[r2SCAN meta-GGA] monoclinic Al3Ca2Pt2Sn (Cm): Pt 5d orbital occupancy per atom = 9.1, normalized first moment of the occupied Pt 5d projected density of states about EF = -4.00 eV, Al 3p orbital occupancy per atom = 2.4, normalized first moment of the occupied Al 3p projected density of states about EF = -3.07 eV, Sn 5s orbital occupancy per atom = 1.5, normalized first moment of the occupied Sn 5s projected density of states about EF = -7.65 eV
[r2SCAN shifted to the HSE06 gap] K2Pt(CN)4I2 (P21/c): refractive index at 3° from [001] at a wavelength of 589 nm = 1.81, refractive index at 589 nm nearly normal to the bc plane = 1.89, refractive index along the b axis at 589 nm = 2.42
[r2SCAN + spin-orbit coupling] monoclinic BaNaSbSe3 (P21/c): spin splitting ΔEVB = 0.00 meV, valence-band spin-splitting strength αv = 0.00 eV Å, CB spin splitting = 0.00 meV, linear spin-splitting coefficient of the conduction band = 0.00 eV Å
[r2SCAN meta-GGA] tetragonal Ba5Ho8O21Zn4 (I4/m): formation energy = -3.20 eV/atom
[HSE06 hybrid DFT] high-pressure delta-O5V2: theoretical VBM–CBM gap = 2.64 eV; vs experimental value: O5V2 (orthorhombic layered (Pmmn)): optical gap = 2.3 eV (single crystal, 300 K, transmission EELS)
[r2SCAN meta-GGA] hexagonal BNi2Y (P6222): color coordinate L* = 78, CIELAB a* (+ red, − green) = 1, CIELAB yellow-blue coordinate b* = 0.00, CIELAB chroma C* = 1
[r2SCAN+U shifted to the HSE06 gap] MgCo4O8 (R3m): theoretical optical absorption onset relative to Eg = 0.22 eV, absorption threshold for vertical transitions at α = 10 μm⁻¹ = 2.26 eV, absorption coefficient at 589 nm from direct transitions = 0.73 per μm, theoretical maximum power conversion efficiency of a 0.5 μm thick solar cell from direct absorption = 18.9 %
[HSE06 hybrid DFT] triclinic C5H6AgClN4O6 (P-1): theoretical smallest direct band-gap energy Eg,dir = 4.10 eV, theoretical fundamental gap including spin–orbit effects = 3.97 eV